Simulation summary

Task: estimate the DFT-PBEsol result for Co2Ni3Cu (space group P-3m1).
Answer: minimum optical phonon frequency ω_min at the Γ point (imaginary modes negative) 120.2 cm^-1

Task: estimate the DFT-PBEsol result for a neutral N vacancy in InAlNSb (space group P3m1) (36-atom cell, from the pure elements).
Answer: defect formation energy 0.25 eV

Task: estimate the DFT-r2SCAN result for monoclinic La2SrBaN2Se2 (space group Pc).
Answer: formation energy -1.85 eV atom⁻¹

Task: estimate the HSE06+D3(BJ) result for a sheet of Lu2SnCl2 (space group P-3m1) (2 layers).
Answer: vacuum work function 3.39 eV

Q: What does WC give for Sr substituting for Ba (6-fold site) in Ba3SeO6 (space group R-3) (1 in 9) (remark: doubtful: it includes the strain energy of another functional's geometry)?
A: The ΔE_sub is -0.81 eV.

Q: What does DFT-PBEsol give for monoclinic BaBiBO4 (barium bismuth oxyborate) (space group C2/m) (remark: without LO-TO splitting)?
A: The top zone-centre optical mode is 1277 cm^-1.

Task: estimate the DFT-PBEsol result for the (110) surface of tetragonal MgGeN2 (magnesium germanium nitride) (space group I-42d) (8.3 Å thick layer).
Answer: electron affinity χ 3.61 eV

Task: estimate the DFT-r2SCAN result for a (100) film of CdHgS2 (about 10 Å thick ({110} on the underlying cubic axes)).
Answer: ionization potential (IP) 5.90 eV

Task: estimate the DFT-r2SCAN result for a neutral aluminum interstitial in monoclinic Al5Mg7Ba (space group Cm) (26-atom supercell).
Answer: largest displacement of a host atom 1.983 Å

Measurements on Ni (Fm-3m) find an ordered moment of 0.62 μB (for Ni, neutron scattering).
Task: estimate the WC result for Ni (nickel).
Answer: density of states N(E) averaged over approximately E_F ± 0.4 eV 1.507 states/eV per atom, spin polarization P close to the Fermi level -65.36 % and largest single-site spin moment (m_max) 0.646 μB

Task: estimate the HISS result for tetragonal Pd2Ti (space group I4/mmm).
Answer: density of states N(E) averaged over approximately E_F ± 0.4 eV 0.398 states/eV per atom

Q: What does HSE03 give for the (100) tetragonal Cu2SrSiS4 surface (space group I-42m) (12.3 Å thick layer)?
A: The ionization potential (IP) is 5.48 eV.

Q: What does DFT-r2SCAN give for rhombohedral AlMn3Sc2 (space group R-3m)?
A: The density of states N(E) averaged over approximately E_F ± 0.4 eV is 0.804 states/eV per atom.

Q: What does DFT-HSE06 give for Fe substituting for Al in Y3AlO (space group R-3m) (1 in 7)?
A: The ΔE_sub is 1.05 eV.

Task: estimate the MACE-MPA-0 (machine-learned potential) result for the (100) surface of BaPt3As (space group Cmcm) (12.7 Å film).
Answer: surface formation energy 0.82 J m-2

Q: What does DFT-PBEsol give for a neutral fluorine interstitial in monoclinic V2MgO2F6 (space group C2) (33-atom supercell)?
A: The total spin magnetic moment of the cell is 5 μB and the largest single-site spin moment (m_max) is 0.766 μB.

Task: estimate the optB88-vdW result for barium-site strontium in hexagonal MnBa3N3 (space group P6_3/m) (1-in-12 replacement).
Answer: density of states N(E) averaged over approximately E_F ± 0.4 eV 0.468 states/eV per atom, spin polarization P close to the Fermi level 49.84 % and largest single-site spin moment (m_max) 0.889 μB

Task: estimate the DFT-PBEsol result for hexagonal Al3RhY3Ge2 (space group P-62m).
Answer: density of states N(E) averaged over approximately E_F ± 0.4 eV 0.301 states/eV per atom

Q: What does DFT-PBEsol give for molybdenum-site niobium in a sheet of MoZnF6 (1-in-4 replacement)?
A: The vacuum work function is 5.62 eV.

Task: estimate the DFT-PBEsol result for Ca3PdGa3Ge2 (space group P31m).
Answer: density of states N(E) averaged over approximately E_F ± 0.4 eV 0.328 states/eV per atom

Q: What does DFT-PBEsol give for a neutral titanium vacancy (site 2 of 2) in monoclinic Ti6C5O (space group C2/m) (supercell size: 36 atoms, reference: pure elements)?
A: The defect formation energy is 7.00 eV.

Q: What does GW (G₀W₀@r2SCAN) give for a two-dimensional crystal of monoclinic MoWSe2Te2 (space group Cm) (thickness of 3 layers)?
A: The theoretical E_gap is 1.52 eV.

Q: What does MACE-MPA-0 (machine-learned potential) give for Ta6S11Br (space group P3) (far pair) (remark: doubtful: it includes the strain energy of another functional's geometry)?
A: The pair interaction energy (negative = attractive) is -0.080 eV.

Task: estimate the DFT-HSE06 result for a neutral copper vacancy in tetragonal Cu4CaSi3 (space group P4/mmm) (32-atom supercell).
Answer: density of states N(E) averaged over approximately E_F ± 0.4 eV 0.305 states/eV per atom

Q: What does DFT-r2SCAN give for orthorhombic Ni2Hf3Ge3 (space group Cmcm)?
A: The density of states N(E) averaged over approximately E_F ± 0.4 eV is 0.502 states/eV per atom.

Task: estimate the DFT-PBEsol result for a neutral magnesium-on-strontium antisite defect in rhombohedral Sn2Ag2Mg2Sr (space group R-3m) (28-atom supercell).
Answer: avg. 1NN radial relaxation around the defect (+ outward, − inward) -0.022 Å and largest displacement of a host atom 0.451 Å

Q: What does DFT-r2SCAN give for rhombohedral NiPtRu2 (space group R3m)?
A: The theoretical E_gap is 0.00 eV.

Task: estimate the vdW-DF2 result for aluminum-site arsenic (site 2 of 2) in D022 tantalum trialuminide (space group I4/mmm) (1-in-27 replacement).
Answer: density of states N(E) averaged over approximately E_F ± 0.4 eV 0.266 states/eV per atom

Q: What does DFT-HSE06 give for the (100) surface of Na3GaI4 (space group I4/mmm) (6.4 Å film)?
A: The average nearest-neighbor distance ⟨d_NN⟩ is 3.123 Å, the slab thickness between the outermost nuclei is 3.598 Å and the minimum interatomic distance is 3.118 Å.

Q: What does PET-OMat-S (machine-learned potential) give for orthorhombic Ag2Zn2Cd6Sr (space group Amm2)?
A: The isotropic shear modulus μ (Hill approximation) is 11.13 GPa, the Hill-averaged Young's modulus is 31.06 GPa, the Γ-point frequency of the computational cell's topmost phonon branch is 145.1 cm^-1, the mixing enthalpy with respect to P-6m2 SrCd6Zn4 and P-6m2 SrCd6Ag4 is -1.676 meV per atom, the ν_H is 0.396 and the polycrystalline longitudinal elastic wave velocity v_l is 2.955 km s⁻¹.

Task: estimate the DFT-r2SCAN result for tetragonal Sc2Sr3O5Te (space group P4/mmm).
Answer: lattice parameter a 4.131 Å and lattice parameter c 11.17 Å

Task: estimate the PET-OMat-S (machine-learned potential) result for monoclinic Sn2Au2Ag2SrBaSe8 (space group P2).
Answer: B_0 26 GPa